With MACE-MPA-0 (machine-learned potential), we obtain for rhombohedral Ag<sub>2</sub>TaNbO<sub>6</sub> (space group R3) (remark: without LO-TO splitting) a maximum zone-center phonon frequency (no LO-TO splitting) of 868 cm-1. Calculations on TaNb2C3 (space group P-3m1) with SevenNet-0 (machine-learned potential) (remark: without LO-TO splitting) yield a maximum zone-center phonon frequency (no LO-TO splitting) of 593 cm-1. Calculations on a 2D slab of Bi<sub>2</sub>Se<sub>2</sub>Te (-2% in-plane biaxial strain) with MACE-MPA-0+D3(BJ) (machine-learned potential) (remark: without LO-TO splitting) yield a maximum zone-center phonon frequency (no LO-TO splitting) of 203 cm-1. With LDA, we obtain for 1T-hafnium disulfide (+1.12% [1-100]/[11-20] shear strain) (remark: without LO-TO splitting) a maximum zone-center phonon frequency (no LO-TO splitting) of 336 cm-1. As measured, unstrained HfS2 (1T, P-3m1) has a highest zone-centre phonon of 337.4 cm⁻¹ (single crystal, 300 K, Raman scattering).